According to DFT (LDA), Cu2CdSiS4 [I-42m] has a formation energy of -0.65 eV/atom. At the DFT-PBEsol level, BiPd₁₂Y₂Sb [I4/mmm] shows a formation energy of -0.58 eV/atom. At the mBEEF level, ScKSe₂ [R3m] (remark: doubtful: it includes the strain energy of another functional's geometry) shows a formation energy of -1.78 eV/atom. At the PET-MAD-S 1.6 (machine-learned potential) level, ordered In₀.₈Al₀.₁Ga₀.₁P₀.₆Sb₀.₄ [C2] shows a formation energy of -0.29 eV/atom. According to SOGGA, ordered Cd₀.₅Hg₀.₅Se₀.₅Te₀.₅ [Cm] has a formation energy of -0.26 eV/atom. According to DFT-HSE06, AlNi₂Pt₆ [C2/m] (remark: doubtful: it includes the strain energy of another functional's geometry) has a formation energy of -0.54 eV/atom. At the DFT-PBEsol level, BiRu₂O₆ [P-31m] shows a formation energy of -1.07 eV/atom. At the DFT-r2SCAN level, CuBaO₄ [P-1] shows a formation energy of -1.30 eV/atom. At the DFT-PBEsol level, Zn2Al3GaSe4S4 [P222] shows a formation energy of -0.84 eV/atom. At the MACE-MPA-0 (machine-learned potential) level, Ti6WCo5 [Immm] shows a formation energy of -0.33 eV/atom. According to TM, ordered Si₀.₅Sn₀.₅ [Fmmm] (remark: doubtful: it includes the strain energy of another functional's geometry) has a formation energy of 0.24 eV/atom. According to OFR2, Al₇Ga₅ [C2/m] (remark: doubtful: it includes the strain energy of another functional's geometry) has a formation energy of 0.08 eV/atom. At the BLYP level, Sr2Zr2Sb2OF2 [I4/mmm] (remark: doubtful: it includes the strain energy of another functional's geometry) shows a formation energy of -2.44 eV/atom. At the DFT-PBEsol level, AgVTiZr₃ [I4/mmm] (remark: doubtful) shows a formation energy of 0.04 eV/atom. Measurements on Ga2Ru (Fddd) find a formation enthalpy of -123 kJ/mol (give or take 0.017, by direct synthesis calorimetry). According to WC, Ga₂Ru [Fddd] (remark: doubtful: it includes the strain energy of another functional's geometry) has a formation energy of -0.41 eV/atom. At the DFT-r2SCAN level, ordered Sr₂Si₀.₅Ge₀.₅O₄ [F222] shows a formation energy of -3.01 eV/atom. According to DFT-r2SCAN, Pd₃ZnIr₄La₄ [P2/m] has a formation energy of -0.74 eV/atom. At the MACE-MPA-0 (machine-learned potential) level, Ir₄RuY₅ [P4/mmm] shows a formation energy of -0.69 eV/atom. According to rVV10, MgSb2F8 [C2/m] has a formation energy of -2.77 eV/atom. According to DFT-PBEsol, La₆SbAs₅ [C2/m] has a formation energy of -1.48 eV/atom. According to PET-OMAD-S (machine-learned potential), AlGaSTeSe [P1] has a formation energy of -0.60 eV/atom. At the DFT-HSE06 level, Al₅Ni₂La [Immm] (remark: doubtful: it includes the strain energy of another functional's geometry) shows a formation energy of -0.68 eV/atom. At the PET-OMat-S (machine-learned potential) level, zinc cyanamide [I-42d] shows a formation energy of -0.15 eV/atom. At the DFT-PBEsol level, In5AsSb4 [I-4] shows a formation energy of -0.09 eV/atom.